Computed values

TiCo4Pt (F-43m), -1.5% biaxial strain in the (111) plane, other dimensions held; OFR2 (remark: doubtful); total magnetic moment per atom: 0.92 Bohr magnetons per atom
monoclinic O8 Sr2 Zr3 (C2/m, no. 12); HSE06; computed minimum direct band gap: 5.769 eV
wurtzstannite copper zinc tin sulfide, at 12 GPa; GAM; volume: 18.3 Å³ per atom; vs lab value: Cu2ZnSnS4 (I-4) at ambient pressure: volume = 20.02 Å³/atom (293 K, diffraction)
tetragonal Cr1 Li2 O4 Pb1 (I-42m, no. 121); r2SCAN (remark: doubtful: the cell is unstable against strain in DFT); bulk modulus B: 90 GPa
cubic yttrium hexaboride (YB6) (Pm-3m, no. 221), -2% equibiaxial strain in (110); r2SCAN; ρ_calc: 3.822 g/cm³; mean NN distance: 1.802 Å; smallest first-neighbour distance of boron: 1.593 Å; distance from boron to the furthest atom in its first coordination sphere: 1.744 Å; ε_⊥ (normal to the (110) plane): 1.654 %; vs lab value: unstrained YB6 (Pm-3m): density = 3.7 g/cm³
hexagonal calcium iridate (CaIrO3) (P6322, no. 182), at 4 GPa; r2SCAN; electronic DOS in a window of about ±0.2 eV centered on the Fermi energy: 0.526 states/eV per atom
Nb2O5 (Pmma); r2SCAN; lattice parameter along the a axis: 7.365 Å; cell length b: 3.838 Å; lattice constant c: 6.182 Å; ρ_calc: 5.051 g/cm³; mean NN distance: 1.929 Å; vs lab value: Nb2O5 (phase not stated): density = 4.5 g/cm³
rhombohedral P1 Pt1 (R-3m, no. 166), -4.5% equibiaxial strain in (0001); HSE06; computed energy band gap: 0.00 eV
rhombohedral Mg5 Ni3 O8 (R-3m, no. 166), spin-parallel state; HSE06; total magnetic moment per atom: 0.38 Bohr magnetons per atom
hexagonal molybdenum phosphide, +2% equibiaxial strain in (11-20); r²SCAN+D3(BJ); computed energy band gap: 0.00 eV; vs lab value: unstrained MoP (P-6m2): band gap = 0 eV (a metal, no gap)
tetragonal Fe1 I4 (I-42m, no. 121); r2SCAN; computed energy band gap: 0.00 eV
triclinic Ba2 Cd2 Cu2 Te5 (P1, no. 1), at 1.5 GPa; r2SCAN; electron effective mass: 0.36 m₀
NaLi2AgI4 (Ama2); r2SCAN; volume: 36.1 Å³ per atom
TaWCo3Al3 (Pmm2); AM05; electronic DOS in a window of about ±0.2 eV centered on the Fermi energy: 0.848 states/eV per atom; DOS spin polarization near E_F: 0.10 %; maximum local spin moment: 0.101 Bohr magnetons
monoclinic Au2 Ba2 Zn1 (C2/m, no. 12), +1.6% equibiaxial strain in (001), other strain components zero; HSE03; electronic DOS in a window of about ±0.2 eV centered on the Fermi energy: 0.615 states/eV per atom
tetragonal B7 N4 P3 (I-4m2, no. 119); TASK; electron effective mass: 0.78 m₀